## MnTe (P63/mmc), at 4 GPa
revPBE results
magnetization M: 0.00 Bohr magnetons per atom

## Pb2ZrRuO6 (R3m)
DFT (PBE) results
magnetization M: 0.20 Bohr magnetons per atom

## Be3Ti (R-3m), +1.6% uniaxial strain along [11-20]
DFT (PBEsol) results
magnetization M: 0.18 Bohr magnetons per atom

## Co (Im-3m)
DFT (PBEsol) results
magnetization M: 1.74 Bohr magnetons per atom
experimental value: saturation moment per atom 1.41 μB (bcc)

## MnPtNiGe (F-43m)
DFT (PBEsol) results
magnetization M: 0.99 Bohr magnetons per atom

## Pb2TiTaO6 (P4/mmm)
DFT (r2SCAN) results
magnetization M: 0.08 Bohr magnetons per atom

## fct CoPt
DFT (PBEsol) results
magnetization M: 1.10 Bohr magnetons per atom
experimental value: net moment 1.2 μB/atom

## Co2NiIn (I4/mmm)
rVV10 results
magnetization M: 0.80 Bohr magnetons per atom

## Fe2Co3Ni3 (Pmmm)
DFT (PBE) results
magnetization M: 1.49 Bohr magnetons per atom

## Mn2Co5Pt3 (P3m1)
DFT (PBEsol) results
remark: doubtful
magnetization M: 0.22 Bohr magnetons per atom

## CdFeSe2 (Cm), +4.5% shear strain between [001] and [010]
DFT (PBEsol) results
magnetization M: 0.00 Bohr magnetons per atom

## TiBiSc2O6 (R3), keeping the TiBiFe2O6 lattice
DFT (r2SCAN) results
magnetization M: 0.10 Bohr magnetons per atom